DFT results

## hexagonal BTe3O3F15 [P63/m]
r2SCAN+D3(BJ) results
volume: 14.1 Å³/atom
observed: volume = 15.40 Å³/atom (diffraction)